First-principles data

crystal; symmetry; case; method; remark; result; lab value
V3MoO6; Pna21; -; r2SCAN+U; -; "largest atomic magnetic moment 1.65 μ_B; μ_0M_s 0.62 T; energetic preference for ferromagnetism over the lowest-lying alternative ordering -33 meV per magnetic atom"; -
Ag2GaBO4(210); I-4; -; r²SCAN; -; specific surface energy 0.95 J m-2; -
In2Se3; Imm2; -; r2SCAN+rVV10; -; magnetic moment per atom 0.00 μ_B/atom; -
SbB3O6(20-1); C2; -; r2SCAN+rVV10; -; specific surface energy 0.78 J m-2; -
Cr3Si; Pm-3n; -; PBEsol; -; volume per atom 11.1 Å^3/atom; volume 11.81 Å³/atom (diffraction)
chalcopyrite LiInSe2(102); -; -; r2SCAN+rVV10; -; specific surface energy 0.59 J m-2; -
La16Ni8O33; I-4; -; r²SCAN; -; volume per atom 13.3 Å^3/atom; -
BaSiN2; Cmce; -; HSE06; -; computed smallest valence-to-conduction band separation at the same k-point 4.28 eV; band gap 4.1 eV (powder, diffuse reflectance)
LiPt7(211); Fm-3m; -; r²SCAN; -; specific surface energy 1.94 J m-2; -
Li2B2Se5; Cmcm; -; HSE06+D3; -; "computed smallest valence-to-conduction band separation at the same k-point 2.83 eV; volumetric mass density 3.73 g/cm3; energy above the convex hull of competing phases 90 meV per atom"; -
SmCrTeO6; P-31c; -; PBE0; 4f levels left out; computed smallest valence-to-conduction band separation at the same k-point 5.50 eV; -
Rb2HfF6; P-3m1; -; r²SCAN; -; volume per atom 17.1 Å^3/atom; volume 17.43 Å³/atom (diffraction)
Y2SeS2; Immm; -; r2SCAN+rVV10; -; "volumetric mass density 3.91 g/cm3; energy above the convex hull of competing phases 13 meV per atom; cohesive energy per atom 5.84 eV atom⁻¹"; -
Pr2NiCoO6; P21/c; -; r2SCAN+U; -; formation energy -2.46 eV atom⁻¹; -
Y2CuSe; R-3m; -; r²SCAN; -; B0 72 GPa; -
BaMgF4; Cmc21; -; AFQMC on cohesion (with the RPA's size correction); -; "AFQMC cohesive energy 5.173 eV atom⁻¹; fraction of the cohesive energy due to electron correlation 24 %"; -
SrZr(BO3)2; R-3; -; the RPA on formation and cohesion (on r2SCAN's orbitals); from hcp Zr; RPA formation energy -3.172 eV atom⁻¹; -
nevskite (BiSe); P-3m1; -; r2SCAN+rVV10; -; magnetic moment per atom 0.00 μ_B/atom; -
Sr2FeN2; P-1; -; r²SCAN; -; "volumetric mass density 4.65 g/cm3; energy above the convex hull of competing phases 12 meV per atom; cohesive energy per atom 4.31 eV atom⁻¹"; -
Hf2ZrB6(11-26); P6/mmm; -; r²SCAN; -; specific surface energy 3.15 J m-2; -
monoclinic AgO; -; -; HSE06; -; "K_HSE06 64.4 GPa; G_HSE06 24 GPa; HSE06 Young's modulus 64 GPa"; -
CeRuGe5; I4/mcm; -; r2SCAN+DMFT at 600 K with a fixed double counting and no 4f levels on trivalent Ce, paramagnetic; -; "DMFT spectral gap in the paramagnetic state 0.0 eV; DMFT local moment μ_loc (instantaneous) 1.461 μ_B; m*/m_band (DMFT) 1.02; DMFT persistent local moment 0.02 μ_B; γ_DMFT per f.u. 5.1 mJ/(mol K²)"; -
Y2Zr8O19; P-4m2; -; DD-RSH-CAM with spin-orbit coupling; -; computed energy gap 4.53 eV; "Zr0.8Y0.2O1.9 (alloy, Fm-3m): optical gap 6.0 eV (direct allowed transition fit; aerosol-assisted CVD film, Tauc plot)"
Fe3Ir8(31-2); C2/m; -; r²SCAN; -; E_vac − EF 5.25 eV; -
Mg3Al2Se6; R-3m; -; diffusion Monte Carlo on cohesion (with LDA's fixed nodes); -; diffusion Monte Carlo cohesive energy 3.77 eV atom⁻¹; -
Sr3CaRhO6; R-3c; -; r²SCAN; -; "shear modulus 62 GPa; elastic modulus (E) 157 GPa"; -
Zn3In2Te6; R3; -; r²SCAN; -; "volumetric mass density 5.57 g/cm3; energy above the convex hull of competing phases 19 meV per atom; cohesive energy per atom 2.59 eV atom⁻¹"; -
TaFeGe; Pnma; -; r²SCAN; -; B0 185 GPa; -
MnV2O5; Cmcm; start: HSE06; DFT (HSE06); -; HSE06 band gap before the G0W0 quasiparticle correction 3.56 eV; -
MgHgSe2; I-42d; -; r2SCAN+rVV10; -; B0 52 GPa; -
Sr2RuH6; Fm-3m; -; HSE06; -; computed smallest valence-to-conduction band separation at the same k-point 3.69 eV; -
NaNbS6(110); Cc; -; r2SCAN+rVV10; -; specific surface energy 0.25 J m-2; -